Computed values

Task: estimate the LDA result for CuAg (space group P4/nmm).
Answer: N(E) within ~0.2 eV of EF 0.265 states/eV per atom

Q: What does r2SCAN give for CoAlCu (space group I4mm)?
A: The theoretical band gap is 0.00 eV.

Q: What does r2SCAN give for tetragonal ZnIn2SnP4 (space group #121)?
A: The lowest zone-center optical phonon frequency (negative if imaginary) is 76.84 cm⁻¹, the lattice thermal conductivity at 300 K, averaged over x, y and z is 38.29 W m⁻¹ K⁻¹, the lattice thermal conductivity perpendicular to the c axis at 300 K is 38.08 W m⁻¹ K⁻¹, the c-axis phonon thermal conductivity κph at T = 300 K is 38.71 W m⁻¹ K⁻¹ and the κl,avg (300 K, no isotope scattering) is 41.05 W m⁻¹ K⁻¹.

As measured, TaAl3 (I4/mmm) has a volume of 15.75 Å³/atom (293 K, diffraction).
Q: What does PET-OMat-S (machine-learned potential) give for tetragonal tantalum trialuminide (space group #123)?
A: The mean atomic volume is 16.8 Å³/atom.

Q: What does r2SCAN give for K3OBr (space group Pm-3m)?
A: The average electron effective mass is 0.39 m0.

Task: estimate the PBEsol result for orthorhombic MgZn2O3 (space group #44).
Answer: lowest zone-center optical phonon frequency (negative if imaginary) 114.9 cm⁻¹, lattice thermal conductivity at 300 K, averaged over x, y and z 31.68 W m⁻¹ K⁻¹ and κl,avg (300 K, no isotope scattering) 34.15 W m⁻¹ K⁻¹

Q: What does PET-OMat-S (machine-learned potential) give for orthorhombic ordered BaRh2GaAs0.5P0.5 (space group #38)?
A: The mean atomic volume is 21.6 Å³/atom.

Task: estimate the vdW-DF3-opt2 result for orthorhombic Sr2AuSb (space group #38) (remark: without LO-TO splitting).
Answer: highest optical phonon frequency at Γ 141 cm⁻¹

Q: What does r2SCAN give for tetragonal BeMg3S4 (space group #121)?
A: The ΔHf is -1.52 eV/atom.

Q: What does r2SCAN give for Al4P3As (space group I-42m) (+2.4% uniaxial strain along [001])?
A: The a is 5.481 Å, the c-axis length is 11.31 Å, the theoretical density is 2.697 g/cm3, the mean nearest-neighbour distance is 2.388 Å, the minimum first-shell distance around P is 2.377 Å and the maximum distance from P to its first-shell neighbors is 2.385 Å.

When BaHgSe2 (Pmc21) is measured, the volume is 30.76 Å³/atom (153 K, diffraction).
Q: What does PET-MAD-S 1.6 (machine-learned potential) give for orthorhombic BaHgSe2 (space group #38)?
A: The mean atomic volume is 32.0 Å³/atom.

In experiments on unstrained ZnAl2O4 (Fd-3m), the highest zone-centre phonon is 758 cm⁻¹ (single crystal, Raman).
Q: What does HSE06 give for zinc aluminate spinel (space group #227) ([110] axis strained uniaxially by -2.25%) (remark: without LO-TO splitting)?
A: The highest optical phonon frequency at Γ is 794 cm⁻¹.